Task: estimate the PET-OMat-S (machine-learned potential) result for SnCs2F6 in P-3m1, trigonal.
Answer: average volume per atom 20.7 Å³/atom

Q: What does DFT-PBE give for a sheet of BiSb3Se2Te4 (+1% biaxial strain in its plane)?
A: The ionisation energy is 5.18 eV.

Task: estimate the DFT (r2SCAN) result for PtIrGe2 in Pmn21, orthorhombic ((001) biaxial strain, ε = +0.8%).
Answer: average volume per atom 16.1 Å³/atom

Task: estimate the DFT-PBEsol result for MgAuGa in P-62m (-2% biaxial strain in the (11-20) plane).
Answer: density of states N(E) averaged over approximately EF ± 0.2 eV 0.271 states/eV per atom, strain-induced change in total energy 6.046 meV per atom and mean in-plane stress σ∥ (positive = tensile) -2.714 GPa

Q: What does DFT (r2SCAN) give for NiCo3Si8 in Pm-3m, cubic (+2% strain along [110], no Poisson relaxation)?
A: The mean NN distance is 2.308 Å, the smallest first-neighbour distance of cobalt is 2.306 Å and the distance from cobalt to the furthest atom in its first coordination sphere is 2.321 Å.

Experiment gives BN (P-6m2) at ambient pressure an optical gap of 6.04 eV (deep-UV cryogenic micro-photoluminescence of the exciton).
Q: What does DFT (LDA) give for BN in P-6m2, hexagonal (under an applied pressure of 1 GPa)?
A: The calculated electronic band gap is 4.14 eV.

Measurements on unstrained CrLa2O6 (C2/c) find a volume of 14.26 Å³/atom (diffraction).
Task: estimate the WC result for CrLa2O6 in I-42m, tetragonal ((001) biaxial strain, ε = -0.5%).
Answer: average volume per atom 15.5 Å³/atom

As measured, unstrained Ga7Te10 (R32) has a volume of 31.10 Å³/atom (diffraction).
Q: What does MACE-MPA-0 (machine-learned potential) give for Ga7Te10 in R32, rhombohedral (uniaxial strain ∥ [1-100]: -1.2%)?
A: The average volume per atom is 33.3 Å³/atom.

Q: What does DFT-PBE give for ordered GaAs0.5Sb0.5 in P3m1, trigonal?
A: The a is 4.223 Å, the c is 6.963 Å, the density ρ is 5.189 g/cm^3, the mean NN distance is 2.548 Å, the smallest first-neighbour distance of gallium is 2.501 Å and the distance from gallium to the furthest atom in its first coordination sphere is 2.697 Å.

Q: What does PBE0@PBE give for AlGa2P3 in I-4m2, tetragonal?
A: The calculated electronic band gap is 2.87 eV.

Task: estimate the DFT-PBE result for Co3FeNb3B7 in Cmcm, orthorhombic.
Answer: calculated gap between occupied and unoccupied bands at the sampled k-points (may overestimate the band gap, reported as 0 below 0.1 eV) 0.00 eV

Q: What does DFT-PBEsol give for K6O2BrI in P4/mmm?
A: The CBM effective mass is 0.33 mₑ.

Q: What does DFT-PBEsol give for Cu2Ir2RhCo in Pmm2, orthorhombic?
A: The average volume per atom is 12.6 Å³/atom.

When GaN (P63mc) is measured, the volume is 11.52 Å³/atom (diffraction).
Q: What does Tersoff (force field) give for hexagonal GaN?
A: The average volume per atom is 11.4 Å³/atom.

Q: What does DFT-PBE give for GaBP2 in R3m, rhombohedral?
A: The isotropic aggregate VS is 4.610 km s⁻¹ and the Debye temperature (elastic) is 600.0 K.

Task: estimate the MACE-MPA-0 (machine-learned potential) result for ordered Sn0.25Ge0.75 in P3m1, trigonal.
Answer: average volume per atom 26.3 Å³/atom

Q: What does DFT-PBEsol give for Nb2ScKO6 in Amm2, orthorhombic?
A: The density of states N(E) averaged over approximately EF ± 0.2 eV is 0.327 states/eV per atom.

Q: What does DFT-PBEsol give for AuCu3Sn4 in C2/m (-0.75% biaxial strain in the (001) plane) (remark: doubtful)?
A: The strain perpendicular to the (001) plane is 0.698 %.

Task: estimate the DFT (LDA) result for HfGe3O8 in Amm2, orthorhombic (remark: doubtful: it includes the strain energy of another functional's geometry).
Answer: E_f -2.27 eV atom⁻¹

Q: What does PET-OMat-S (machine-learned potential) give for Zr3CoNi4Si4 in Pm (remark: without LO-TO splitting)?
A: The maximum zone-center phonon frequency (no LO-TO splitting) is 445 cm⁻¹.

Task: estimate the PBE+U result for Sn2V3O9 in Cc, monoclinic.
Answer: a 7.953 Å, b-axis length 16.77 Å, c 7.182 Å and β (conventional cell) 120.4 degrees

In the lab, GaS (3-layer polytype, R-3m) shows a band gap of 2.55 eV (film, room-temperature photoluminescence).
Task: estimate the HSE06@PBE result for GaS in R-3m, rhombohedral (-3% strain along [1-100], no Poisson relaxation).
Answer: calculated direct band gap 2.591 eV

Task: estimate the DFT-PBEsol result for YLa3N in Pm-3m, cubic.
Answer: density of states N(E) averaged over approximately EF ± 0.2 eV 1.043 states/eV per atom, shear modulus (VRH average) 29.94 GPa, VRH-averaged elastic modulus E 76.24 GPa, second-order elastic constant C11 90.06 GPa, second-order elastic constant C12 38.94 GPa and second-order elastic constant C44 33.28 GPa

Task: estimate the DFT (r2SCAN) result for ZrSiC2 in P63mc.
Answer: calculated direct band gap 1.169 eV

Task: estimate the HSE06@PBE result for ordered W0.5Mo0.5S1.75Se0.25 in P3m1, trigonal ((0001) biaxial strain, ε = +2%).
Answer: calculated electronic band gap 0.74 eV

Q: What does SevenNet-0 (machine-learned potential) give for GaAlPSb in Pmm2?
A: The E_f is -0.29 eV atom⁻¹.

Q: What does DFT-PBEsol give for PbSnCaCl6 in P312, trigonal ((0001) biaxial strain, ε = -1.2%)?
A: The a is 6.987 Å, the c is 6.169 Å, the density ρ is 3.684 g/cm^3, the mean NN distance is 2.758 Å, the smallest first-neighbour distance of calcium is 2.735 Å and the distance from calcium to the furthest atom in its first coordination sphere is 2.735 Å.

Task: estimate the DFT-PBEsol result for Ni2PBr in P3m1, trigonal (fixed Ni2PCl cell).
Answer: mean NN distance 2.137 Å and ⟨dNN⟩ (Br site, 4-fold coordination) 2.338 Å

Q: What does PET-MAD-S 1.6 (machine-learned potential) give for a two-dimensional structure of ordered InSe0.5S0.5 (strained +2.4% along both in-plane axes)?
A: The lowest ω_opt(Γ) (< 0 if imaginary) is 36.38 cm⁻¹.

Task: estimate the DFT-PBE result for PtNi in R-3m, rhombohedral.
Answer: average volume per atom 13.6 Å³/atom

Q: What does SevenNet-l3i5 (machine-learned potential) give for RuSi2 in Fm-3m, cubic?
A: The average volume per atom is 15.3 Å³/atom.

Q: What does DFT-PBEsol give for MnCoPd3Ni3 in P-4m2 (+0.5% biaxial strain in the (001) plane)?
A: The average volume per atom is 12.4 Å³/atom.